{"compound": "celestine (SrSO4)", "space_group": "Pnma", "method": "r²SCAN+rVV10", "volume [Å^3/atom]": 13, "lab value": "volume = 12.83 Å³/atom (diffraction)"}
{"compound": "LiNbTeO₆", "space_group": "R3, no. 146", "method": "r2SCAN", "bulk modulus B [GPa]": 119}
{"compound": "NiBe3", "space_group": "P63/mmc", "method": "r2SCAN", "ρ [g/cm³]": 4.26, "energy above the convex hull of competing phases [meV/atom]": 18, "cohesive energy [eV/atom]": 4.29, "Fermi-level density of states [per eV per atom]": 0.29}
{"compound": "Hg₄MnTe₅", "space_group": "I-4, no. 82", "method": "r²SCAN+rVV10", "maximum local magnetic moment [Bohr magnetons]": 4.33, "magnetization [T]": 0.00, "energy of the lowest non-ferromagnetic order relative to the ferromagnetic state [meV per magnetic atom]": -14}
{"compound": "Th₂Ni₃S₂", "space_group": "R-3m, no. 166", "method": "r2SCAN", "formation energy from the elements [eV/atom]": -1.0}
{"compound": "NaYb4O4F", "space_group": "I4/m", "method": "r2SCAN", "ρ [g/cm³]": 9.59, "cohesive energy [eV/atom]": 5.17, "Fermi-level density of states [per eV per atom]": 0.254}
{"compound": "LaPtCd₂", "space_group": "Cmcm, no. 63", "method": "the RPA on formation and cohesion (on PBEsol's orbitals)", "RPA-calculated E_form [eV/atom]": -0.67}
{"compound": "Cs₂RhH₅", "space_group": "Fmm2, no. 42", "method": "r2SCAN", "volume [Å^3/atom]": 22}
{"compound": "BaAlSnH", "space_group": "P3m1, no. 156", "method": "HSE06", "calculated energy band gap [eV]": 1.1}
{"compound": "Eu₂TaO₂N₂", "space_group": "I4/mmm, no. 139", "method": "r²SCAN+rVV10", "magnetization M [μB per atom]": 1.9}
{"compound": "V₃Os₂Be₂", "space_group": "Cmm2, no. 35", "method": "r2SCAN", "magnetization M [μB per atom]": 0.0}
{"compound": "MnMo2O4", "space_group": "Fd-3m", "method": "r²SCAN+U+rVV10", "volume [Å^3/atom]": 12}
{"compound": "ZnBe₄Se₅", "space_group": "I-4, no. 82", "method": "r2SCAN", "ρ [g/cm³]": 4.53, "energy above the convex hull of competing phases [meV/atom]": 10, "cohesive energy [eV/atom]": 3.84}
{"compound": "LiSr2Si3", "space_group": "Fmmm", "method": "PBE", "formation energy from the elements [eV/atom]": -0.4}
{"compound": "ferric vanadate", "space_group": "F-43m, no. 216", "method": "PBE", "maximum local magnetic moment [Bohr magnetons]": 3.43, "magnetization [T]": 0.00, "energy of the lowest non-ferromagnetic order relative to the ferromagnetic state [meV per magnetic atom]": -66, "lab value": "FeVO4 (P-1): ordered moment = 4.51 μB (for Fe, the largest of three sites, along the ellipse's major axis, at 2 K, by neutron diffraction)"}
{"compound": "Na₂Cd₂Si₂O₇", "space_group": "C2, no. 5", "method": "r2SCAN", "volume [Å^3/atom]": 14}
{"compound": "Ba2TaMoO6", "space_group": "P4/mmm", "method": "r2SCAN", "energy above the convex hull of competing phases [meV/atom]": 6}
{"compound": "Ba₂FeF₆", "space_group": "I4/mmm, no. 139", "method": "r²SCAN+U", "magnetization M [μB per atom]": 0.0}
{"compound": "RbBiO₃", "space_group": "P3, no. 143", "system": "compare: structure", "method": "RPBE", "V0 (RPBE) [Å^3/atom]": 20.73, "RPBE enthalpy of formation ΔHf at 0 K [eV/atom]": -0.988}
{"compound": "BaYCuTe₃", "space_group": "Cmcm, no. 63", "method": "r²SCAN+rVV10", "bulk modulus B [GPa]": 42}
{"compound": "half-Heusler LuPdBi", "space_group": "F-43m, no. 216", "method": "r2SCAN", "ρ [g/cm³]": 11.30, "energy above the convex hull of competing phases [meV/atom]": -145, "cohesive energy [eV/atom]": 4.53, "Fermi-level density of states [per eV per atom]": 0.01}
{"compound": "CsCr₂NS₂", "space_group": "Pmm2, no. 25", "method": "r2SCAN", "magnetization M [μB per atom]": 0.0}
{"compound": "Fe2GaMoO6", "space_group": "R3", "method": "r²SCAN+U", "ρ [g/cm³]": 5.89}
{"compound": "Cu₂B₂S₃", "space_group": "P31m, no. 157", "method": "PBE", "ρ [g/cm³]": 4.01, "cohesive energy [eV/atom]": 4.29}
{"compound": "K3SbS3", "space_group": "R3m", "method": "r2SCAN", "magnetization M [μB per atom]": 0.0}
{"compound": "Li3BN2", "space_group": "P42/mnm", "system": "ion: Li, by: vacancy", "method": "the learned potential PET-MAD (on structures that it relaxed and DFT didn't)", "Li vacancy migration barrier from a machine-learned potential [eV]": 0.48, "MLIP migration energy for three-dimensional vacancy-mediated Li diffusion [eV]": 0.48}
{"compound": "ordered Mg₀.₅Zn₀.₅O", "space_group": "P4/mmm, no. 123", "method": "r2SCAN", "formation energy from the elements [eV/atom]": -2.3}
{"compound": "γ-Ag2WO4", "space_group": "Fd-3m", "method": "r²SCANh", "volume [Å^3/atom]": 15}
{"compound": "K₂PoO₃", "space_group": "Cm, no. 8", "method": "HSE06", "calculated energy band gap [eV]": 4.2}
{"compound": "MnCo₂Te", "space_group": "Fm-3m, no. 225", "method": "r2SCAN", "formation energy from the elements [eV/atom]": 0.1}
{"compound": "calcite-type aluminum orthoborate", "method": "r2SCAN", "shear modulus G [GPa]": 153, "modulus of elasticity in tension [GPa]": 375}
{"compound": "BaCaY₂Te₅", "space_group": "Cmcm, no. 63", "method": "r²SCAN+rVV10", "formation energy from the elements [eV/atom]": -1.8}